First-principles data

According to r2SCAN, MgCuSi2As4 (I-4) has a CIE 1976 lightness of 62, an a* of -3, a yellowness (b*) of -9 and a chroma in the CIE L*a*b* colour space of 10.
According to r2SCAN, Al8Si (I4/mmm) has a real relative permittivity (n² − k²) at 633 nm of -52 and an ε2 at 633 nm of 38.
According to r2SCAN, intermetallic TaCoAl (P-62m) has a formation energy of -0.34 eV atom⁻¹.
According to r2SCAN+rVV10, BaAu2S2 (barium gold sulfide) (I4_1/amd) has a convex hull distance ΔE_hull of 0.0 meV per atom, a cohesive energy of 4.27 eV atom⁻¹, a calculated density of 7.52 g/cm³ and a formation energy with SOC of -1.050 eV atom⁻¹.
According to HSE06, Sc6AtO12 (R-3) has a largest absolute integrated magnetization in any O atomic sphere of 0.14 μ_B.
At the r2SCAN level, intermetallic BaAg2Ga2 (P4/nmm) shows a maximum ρλ over the transport axes of 28.9 ×10⁻¹⁶ Ω m².
According to r2SCAN+rVV10 shifted to the HSE06 gap, C5H9O4PS (Pna2_1) has a direct absorption edge (α = 1 μm⁻¹) of 6.80 eV, a computed absorption onset relative to the band gap of 0.04 eV, a direct absorption edge (α = 10 μm⁻¹) of 6.93 eV, an α_dir(589 nm) of 0.00 per μm and a photovoltaic efficiency limit of a 0.5 μm film from direct optical transitions of 0.0 %.
According to r2SCAN, Rb3HSe2O8 (C2/c) has a volume of 17.2 Å^3/atom. As measured, Rb3HSe2O8 (C2) has a volume of 16.71 Å³/atom (4 K, diffraction).
At the r2SCAN level, SrGeOSe2 (P2_12_12_1) shows a shear modulus μ of 18.3 GPa, an E of 44.1 GPa, a Poisson's ratio ν of 0.21, a calculated density of 4.45 g/cm³, a bulk modulus of 24.3 GPa and an A^U of 0.39. As measured, SrGeOSe2 (P212121) has a density of 4.6 g/cm³ (orthorhombic, calculated from X-ray cell).
At the r2SCAN level, Hf6Ru5Ir (Immm) shows an electronic DOS at the Fermi energy of 0.36 per eV per atom.
According to r2SCAN, intermetallic Ta4FePt (P4/mcc) has a single-crystal elastic constant C11 of 321 GPa, a single-crystal elastic constant C12 of 182 GPa, a single-crystal elastic constant C13 of 161 GPa, a single-crystal elastic constant C33 of 424 GPa, a single-crystal elastic constant C44 of 85.4 GPa and a single-crystal elastic constant C66 of 48.7 GPa.
According to r2SCAN+rVV10, NaLa2PaSe6 (R3) has a hole effective mass in the ab plane of 6.1 mₑ and a mh* (∥ c) of 5.7 mₑ.